Simulation summary

[r²SCAN+rVV10] TlCuTe [P-6m2, No. 187]: volume = 27 Å³/atom
[r²SCAN] Cs2LiAsO4 [Cmc2_1, No. 36]: volume = 19 Å³/atom [expt.: volume 18.69 Å³/atom (diffraction)]
[r²SCAN] CsErCdTe3 [Cmcm]: volume = 38 Å³/atom [expt.: volume 36.59 Å³/atom (293 K, diffraction)]
[r²SCAN] Hf2C [R-3m, No. 166]: volume = 16 Å³/atom
[r²SCAN+rVV10] pilsenite (Bi4Te3): volume = 35 Å³/atom [expt.: volume 34.22 Å³/atom (diffraction)]
[r²SCAN] TiSiO4 [F-43m]: volume = 20 Å³/atom
[r²SCAN+rVV10] ZrCu [Cm, No. 8]: volume = 17 Å³/atom
[r²SCAN] TiV5C4 [C2/m]: volume = 10 Å³/atom
[r²SCAN] BeB2C2 [Pmmn, No. 59]: volume = 8 Å³/atom
[r²SCAN] Ga2AsSe [P4/mmm, No. 123]: volume = 19 Å³/atom
[r²SCAN+rVV10] Mn3(PO4)2 [P2_1/c, No. 14]: volume = 12 Å³/atom [expt.: volume 12.00 Å³/atom (diffraction)]
[r²SCAN+rVV10] Mg3In2Se6 [R-3m]: volume = 25 Å³/atom